DFT results

Task: estimate the DFT (PBE) result for BrLi3O4S (R3m, rhombohedral).
Answer: density ρ 2.65 g/cc, energy above the lowest-energy combination of other phases 47 meV atom⁻¹ and cohesion energy 4.20 eV per atom

Task: estimate the DFT (r2SCAN) result for LiSc2C (P-3m1).
Answer: calculated VBM–CBM gap 0.00 eV

Q: What does DFT (PBE) give for NaBaVS4 (sodium barium vanadium sulfide) (I-4, tetragonal)?
A: The magnetic moment is 0.00 μ_B/atom.

Task: estimate the DFT (r2SCAN) result for VMn4Fe3Al3 (Cmcm).
Answer: E_f -0.16 eV per atom

Task: estimate the DFT (PBE) result for intermetallic YMgGa (P4/nmm, tetragonal).
Answer: density ρ 4.37 g/cc, energy above the lowest-energy combination of other phases 78 meV atom⁻¹, cohesion energy 3.21 eV per atom and Fermi-level density of states 0.62 per eV per atom

Q: What does DFT (r2SCAN) give for Ba4Mg2Fe2O11 (barium magnesium iron oxide) (Amm2, orthorhombic)?
A: The largest site-resolved magnetic moment is 2.35 μB, the μ_0M_s is 0.00 T and the energy change from FM to the most stable non-FM ordering is -13 meV per magnetic atom.

Task: estimate the r²SCAN+U result for F6NiTe (R-3, rhombohedral).
Answer: largest site-resolved magnetic moment 1.75 μB, μ_0M_s 0.00 T and energy change from FM to the most stable non-FM ordering -4 meV per magnetic atom

Q: What does r²SCAN+rVV10 give for Rb2AgIrBr6 (R-3m)?
A: The density ρ is 5.27 g/cc, the energy above the lowest-energy combination of other phases is 14 meV atom⁻¹ and the cohesion energy is 3.17 eV per atom.

Task: estimate the DFT (PBE) result for Ta5WC3 (tantalum tungsten carbide) (P31m, trigonal).
Answer: calculated VBM–CBM gap 0.00 eV

Q: What does DFT (r2SCAN) give for LiNbIrSn (F-43m)?
A: The cell volume per atom is 16.1 Å^3/atom.

Q: What does DFT (r2SCAN) give for RaBaReO4 (radium barium rhenium oxide) (I4mm, tetragonal)?
A: The cell volume per atom is 16.1 Å^3/atom.

Q: What does DFT (r2SCAN) give for intermetallic CeYNi4 (F-43m, cubic)?
A: The magnetic moment is 0.09 μ_B/atom.

Q: What does vdW-DF3-opt2 give for ZnBeS2 (zinc beryllium sulfide) (P3m1, trigonal)?
A: The magnetic moment is 0.00 μ_B/atom.

Task: estimate the DFT (r2SCAN) result for GdMg4Pt3 (Immm) (remark: the magnetic order is undecided).
Answer: magnetic moment 0.00 μ_B/atom

Task: estimate the r²SCAN+rVV10 result for intermetallic RbNa2Au3Bi2 (R-3m, rhombohedral).
Answer: cell volume per atom 27.5 Å^3/atom

Q: What does r²SCAN+U give for Cs7Ni2Cl11 (cesium nickel chloride) (C2/m, monoclinic)?
A: The cell volume per atom is 32.9 Å^3/atom.

Task: estimate the PBEsol+U+V (U and V by linear response) result for molybdenum(III) oxide (Mo2O3) (R-3c, rhombohedral) (element: Mo).
Answer: E_g (PBEsol+U+V) 3.78 eV

When ZrF4 (C2/c) is measured, the formation enthalpy is -445 kcal/mol (single crystal, 298 K).
Task: estimate the DFT (r2SCAN) result for zirconium tetrafluoride (ZrF4) (P2_1/c, monoclinic).
Answer: E_f -4.04 eV per atom

Task: estimate the hybrid DFT (HSE06) result for PbSnF8 (lead tin fluoride) (I-4m2, tetragonal).
Answer: calculated VBM–CBM gap 4.13 eV

Task: estimate the r²SCAN+U result for LiNiVF7 (lithium nickel vanadium fluoride) (C2, monoclinic).
Answer: energy change from FM to the most stable non-FM ordering -6 meV per magnetic atom

Task: estimate the hybrid DFT (HSE06) result for manganese tribromide (MnBr3) (R3, rhombohedral).
Answer: calculated VBM–CBM gap 0.76 eV

Experimentally, Mg(OH)2 (P-3m1) has a volume of 8.15 Å³/atom (diffraction).
Q: What does DFT (PBE) give for brucite (magnesium hydroxide)?
A: The cell volume per atom is 8.5 Å^3/atom.

Task: estimate the DFT (r2SCAN) result for Cl2F4IrK (C2/c, monoclinic).
Answer: E_f -1.75 eV per atom

Measurements on TlF (Pbcm) find a formation enthalpy of -324.7 kJ/mol (298 K).
Task: estimate the r²SCAN+rVV10 result for thallium(I) fluoride (TlF) (P4/nmm, tetragonal).
Answer: E_f -1.89 eV per atom